trigonal Ti4GeBCP [P3m1], 1 + 1 superlattice by PET-OMat-S (machine-learned potential) => polycrystalline shear modulus in the Voigt-Reuss-Hill approximation 96.83 GPa, Young's modulus E in the Hill approximation 239.0 GPa, maximum zone-centre vibrational frequency of the computational cell 606.6 1/cm, Hill-averaged Poisson ratio 0.234, isotropic aggregate VP 7.553 km/s, aggregate shear-wave velocity VS 4.449 km/s
rhombohedral ordered Zn0.5Cd0.5TiO3 [R3], 1 + 1 superlattice by BEEF-vdW => cell volume per atom 11.4 Å^3/atom
AlB2 [P6/mmm] by PET-MAD-S 1.6 (machine-learned potential) => cell volume per atom 8.4 Å^3/atom
Fe2PtPdSiGe [P4mm], 1 + 1 superlattice by MS0 => formation enthalpy -0.37 eV atom⁻¹
hexagonal CrMoP2 [P-6m2], 2 + 2 superlattice by HSE06 => ΘD (elastic) 706.5 K
trigonal YBiO3 [P-3m1], 2 + 2 superlattice by GW (G0W0@HSE06) => calculated energy gap 3.41 eV [measured: YBiO3 (defective fluorite-type cubic, Fm-3m): smallest direct gap = 3.6 eV (film, spectroscopic ellipsometry and optical transmission)]
Zr2InGa [Cmmm] by PBEsol => cell volume per atom 19.8 Å^3/atom
Hf4RuRh3 [Amm2] by r2SCAN => calculated density 13.38 g/cm3, mean nearest-neighbour (NN) spacing 2.697 Å, lattice parameter a 4.433 Å, cell parameter along the b axis 3.219 Å, average distance between Hf and its 5 nearest neighbours 2.738 Å
Th2CuAgP2O2 [P-4m2] by SevenNet-l3i5 (machine-learned potential) => formation enthalpy -1.91 eV atom⁻¹
trigonal ordered Hf0.5Ti0.5Br1.5Cl1.5 [P31m], 1 + 1 superlattice by r2SCAN+D3(BJ) => calculated density 4.334 g/cm3, mean nearest-neighbour (NN) spacing 2.510 Å, lattice parameter a 6.520 Å, unit-cell parameter c 5.957 Å, average distance between Br and its 2 nearest neighbours 2.608 Å, average distance between Cl and its 2 nearest neighbours 2.466 Å
orthorhombic V2SnSb [Pmma], 2 + 2 superlattice by SevenNet-l3i5 (machine-learned potential) => formation enthalpy -0.13 eV atom⁻¹
orthorhombic ordered PbSbO2I0.5Cl0.5 [Amm2] by HSE06 => cell volume per atom 21.1 Å^3/atom
monoclinic ordered GeSe0.25S0.25Te0.5 [Pm], 2 + 2 superlattice by r2SCAN+rVV10 => threshold energy for strong absorption (10 per micrometer) 1.182 eV, R at 589 nm 44.29 %, optical constant n at 589 nm 4.492, extinction coefficient k at 589 nm 1.445, optical constant n at 193 nm 1.061, extinction coefficient k at 193 nm 2.236
orthorhombic ordered Sc3Si0.5Ge0.5S2 [Pmmm], 1 + 1 superlattice by HSE06 => formation enthalpy -1.70 eV atom⁻¹
trigonal Sr6Sn2O [P-3m1] by SOGGA (remark: doubtful: the average over energy may be far from the value at the Fermi level itself, and can even change the other way) => density of states within about 0.4 eV of the Fermi energy 0.345 states/eV per atom
trigonal ordered Mg0.5Zn0.5O [P3m1], 3 + 3 superlattice by rigid-ion Morse (force field) => bulk modulus B0 134 GPa
tetragonal Sc4BC [P-4m2], 2 + 2 superlattice by r2SCAN => cell volume per atom 19.0 Å^3/atom
trigonal ordered Mg0.5Zn0.5S [P3m1], 2 + 2 superlattice by BLYP+U => ΘD (elastic) 355.1 K
tetragonal Ti3Au [P4/mmm] by PBEsol => cell volume per atom 16.4 Å^3/atom [measured: Ti3Au (Pm-3m): volume = 17.83 Å³/atom (diffraction)]
CsBaSb [P63/mmc] by HSE06 => C44 18.54 GPa, Hill-averaged Poisson ratio 0.219, isotropic aggregate VP 2.871 km/s, aggregate shear-wave velocity VS 1.722 km/s, ΘD (elastic) 162.6 K
Co2PtNi3 [Amm2] by r2SCAN => density of states within about 0.4 eV of the Fermi energy 1.039 states/eV per atom, electron spin polarization in an energy window around EF -71.98 %, largest on-site spin moment 1.997 μ_B
rhombohedral ordered Cd0.5Zn0.5S [R3m] by PBEsol => cell volume per atom 21.9 Å^3/atom
K2Na2PoTe [P4/nmm], 2 + 2 superlattice by sX-LDA => threshold energy for strong absorption (10 per micrometer) 3.021 eV, R at 589 nm 17.85 %, optical constant n at 589 nm 2.444, extinction coefficient k at 589 nm 0.195, optical constant n at 193 nm 1.028, extinction coefficient k at 193 nm 1.523
hexagonal LaCmBr6 [P-6] by MVS => magnetic moment per atom 0.88 μB per atom